{"compound": "cubic Na4Zn3V3O12Cl", "space_group": "P-43n", "method": "r2SCAN meta-GGA", "bulk modulus B0 [GPa]": 43}
{"compound": "cubic Th3Sb4", "space_group": "I-43d", "method": "r2SCAN meta-GGA", "bulk modulus B0 [GPa]": 82}
{"compound": "monoclinic TlCa2SbO6", "space_group": "P2_1/c", "method": "r2SCAN+rVV10", "bulk modulus B0 [GPa]": 145}
{"compound": "hexagonal HfTiN2", "space_group": "P6_3/mmc", "method": "r2SCAN meta-GGA", "bulk modulus B0 [GPa]": 269}
{"compound": "trigonal CaZr2N3", "space_group": "P-3m1", "method": "DFT (PBEsol)", "bulk modulus B0 [GPa]": 202}
{"compound": "rhombohedral Sr6ScGa(BO3)6", "space_group": "R-3", "method": "r2SCAN meta-GGA", "bulk modulus B0 [GPa]": 97}
{"compound": "orthorhombic Fe2Cr3O12", "space_group": "Pbcn", "method": "r2SCAN+U", "bulk modulus B0 [GPa]": 58}
{"compound": "monoclinic CuO", "space_group": "C2/c", "method": "r2SCAN+U", "bulk modulus B0 [GPa]": 112}
{"compound": "orthorhombic FeSn2SbO8", "space_group": "Cmmm", "method": "r2SCAN+U", "bulk modulus B0 [GPa]": 207}
{"compound": "rhombohedral AlGe8As", "space_group": "R3m", "method": "r2SCAN+rVV10", "bulk modulus B0 [GPa]": 74}
{"compound": "tetragonal TaNb2N4", "space_group": "P4/mmm", "method": "DFT (PBEsol)", "bulk modulus B0 [GPa]": 325}
{"compound": "orthorhombic SrSbO2I", "space_group": "Cmcm", "method": "r2SCAN+rVV10", "bulk modulus B0 [GPa]": 47}
{"compound": "tetragonal ruthenium monoboride", "space_group": "I4_1md", "method": "r2SCAN meta-GGA", "bulk modulus B0 [GPa]": 319, "experimental value": "RuB (P-6m2): bulk modulus 261 GPa (powder)"}
{"compound": "CaPd5", "space_group": "P6/mmm", "method": "r2SCAN meta-GGA", "bulk modulus B0 [GPa]": 129}
{"compound": "orthorhombic Sc7MoN8", "space_group": "Cmmm", "method": "DFT (PBEsol)", "bulk modulus B0 [GPa]": 233}
{"compound": "tetragonal Mg5ZnSn6Sb12", "space_group": "I-4", "method": "r2SCAN meta-GGA", "bulk modulus B0 [GPa]": 42}